{"compound": "HfVS4", "space_group": "P2/m", "method": "PBE+D3(BJ)", "volume [Å³ per atom]": 19}
{"compound": "Ni3PdRu4Si4", "space_group": "Pm", "system": "neutral Ru-site vacancy (V_Ru) (site 1 of 4), 24-site supercell", "method": "SCAN", "density of states within about 0.4 eV of the Fermi level [states/eV per atom]": 0.645}
{"compound": "wurtzite aluminum monophosphide", "system": "(10-10) surface plane, film thickness 16.7 Å", "method": "HSE06@PBE", "theoretical band gap [eV]": 2.6, "measured": "bulk AlP (zincblende, F-43m): band gap = 2.41 eV (300 K, indirect)"}
{"compound": "FeCoNi", "space_group": "Imm2", "system": "(010) surface, 5.3 Å film", "method": "PBEsol", "net moment [μB per atom]": 1.7}
{"compound": "Br5Cs2IPb2", "space_group": "I4/mmm", "method": "HSE06", "theoretical band gap [eV]": 2.2}
{"compound": "C5TiZr4", "space_group": "C2/m", "system": "neutral C-site vacancy (V_C) (next to 2 Ti and 4 Zr), relative to the pure elements, supercell of 30 atoms", "method": "PBEsol", "defect formation energy [eV]": 0.8}
{"compound": "NiSb2Sn", "space_group": "R3m", "method": "PBE", "bulk modulus [GPa]": 50}
{"compound": "AgO4Sr2", "space_group": "I4/mmm", "method": "MACE-MPA-0 (machine-learned potential)", "energy of formation [eV per atom]": -1.7}
{"compound": "Hf2S10Ti2Zr", "space_group": "C2", "method": "MACE-MPA-0+D3(BJ) (machine-learned potential)", "lowest optical phonon at the zone centre (negative if imaginary) [cm⁻¹]": 46.41}
{"compound": "Al8As3Bi4P", "space_group": "R3m", "method": "PBE", "energy of formation [eV per atom]": -0.1}
{"compound": "beta-MoSi2", "space_group": "P6222", "system": "(11-20) surface, 6.1 Å film", "method": "PBEsol", "theoretical band gap [eV]": 0.0}
{"compound": "B1 strontium monoxide", "system": "(110) surface plane, film thickness 9.0 Å", "method": "rigid-ion Morse (force field)", "surface energy [J/m²]": 1.1}
{"compound": "HfS2Se2Ti", "space_group": "P3m1", "system": "P dopant on a S site (P_S) (next to 3 Hf), site fraction 1/8", "method": "rVV10", "substitution energy [eV]": 2.3}
{"compound": "MgO", "space_group": "Fm-3m", "method": "HSE03", "theoretical band gap [eV]": 5.9, "measured": "band gap = 7.8 eV (rock-salt, approximate)"}
{"compound": "HfSi2Ti", "system": "thin (100)-oriented layer, around 7 Å in thickness, indices relative to the ordered structure's axes, outermost Ti exchanged for Zr", "method": "PBEsol", "work function [eV]": 3.6}
{"compound": "paraelectric lithium metatantalate", "method": "LDA", "energy of formation [eV per atom]": -3.0, "measured": "LiTaO3 (rhombohedral, R3c): formation enthalpy = -1416 kJ/mol, or -2.935 eV/atom (powder, 298 K, oxide melt solution calorimetry with thermochemical cycle)"}